DFT results

According to DFT (r2SCAN), Rb2K2AuBr2Cl [P2/m] has a volume of 37.9 Å³/atom.
According to rigid-ion Morse (force field), ZnMgGeO4 [Imma] has a volume of 10.2 Å³/atom.
According to DFT-PBEsol, PdTi [P21/m] has a volume of 15.1 Å³/atom. In the lab, PdTi (Pm-3m) shows a volume of 16.08 Å³/atom (diffraction).
At the BLYP level, Al3PtTa2 [P6_3/mmc] shows a volume of 16.2 Å³/atom.
According to MEAM (force field), CuPt2 [I4/mmm] has a volume of 14.0 Å³/atom.
At the DFT-PBEsol level, Li4Sr4AsP3 [Pm] shows a volume of 21.4 Å³/atom.
At the PET-OMat-S (machine-learned potential) level, MnPd4Zn3 [Pmmm] shows a volume of 14.6 Å³/atom.
According to DFT (r2SCAN), VFe2Pt3 [P4/mmm] has a volume of 13.9 Å³/atom.